Computed values

We ran SevenNet-0 (machine-learned potential) on CuAu-ordered GaP₀.₅As₀.₅ in No. 115 (-1% (001) biaxial strain) (remark: without LO-TO splitting) and found that its top zone-centre optical mode is 320 cm-1.

When WMoS4 in P-3m1 (+1% biaxial strain in the (0001) plane) is calculated with PBE+D3(BJ) (remark: without LO-TO splitting), the top zone-centre optical mode is 464 cm-1.

When K₂AgCoF₆ in No. 225 is calculated with PET-OMat-S (machine-learned potential) (remark: without LO-TO splitting), the top zone-centre optical mode is 513 cm-1.

We ran PET-OMat-S (machine-learned potential) on RuGe in No. 221 (remark: without LO-TO splitting) and found that its top zone-centre optical mode is 157 cm-1.

When TiSnSSe3 in P3m1 is calculated with SevenNet-l3i5+D3(BJ) (machine-learned potential) (remark: without LO-TO splitting), the top zone-centre optical mode is 310 cm-1.

We ran PBE on LiBiO₃ in No. 167 (remark: without LO-TO splitting) and found that its top zone-centre optical mode is 585 cm-1.

When 1T-HfS₂ in No. 164 (-1.5% (0001) biaxial strain) is calculated with PBE+D3(BJ) (remark: without LO-TO splitting), the top zone-centre optical mode is 342 cm-1. When unstrained HfS2 (P-3m1) is measured, the highest zone-centre phonon is 338 cm⁻¹ (Raman at room temperature).

When ZrO2 in P42/nmc (+4.5% shear strain between [001] and [100]) is calculated with rigid-ion Morse (force field) (remark: doubtful: this method may have relaxed the cell to another structure than the given one; without LO-TO splitting), the top zone-centre optical mode is 915 cm-1. Measurements on unstrained ZrO2 (tetragonal, P42/nmc) find a highest zone-centre phonon of 648 cm⁻¹ (powder, Raman spectroscopy).

When Pb2ZrSnO6 in P4/mmm is calculated with SevenNet-0 (machine-learned potential) (remark: without LO-TO splitting), the top zone-centre optical mode is 717 cm-1.

When K2AgInF6 in Fm-3m is calculated with PBEsol (remark: without LO-TO splitting), the top zone-centre optical mode is 502 cm-1.

We ran LDA on sulvanite-type Cu₃NbS₄ (under uniaxial strain of +2% in the [001] direction) (remark: without LO-TO splitting) and found that its top zone-centre optical mode is 442 cm-1. Measurements on unstrained Cu3NbS4 (P-43m) find a highest zone-centre phonon of 440 cm⁻¹ (infrared reflectivity).

When Fe₂CoNi in No. 166 is calculated with PET-OMat-S (machine-learned potential) (remark: without LO-TO splitting), the top zone-centre optical mode is 289 cm-1.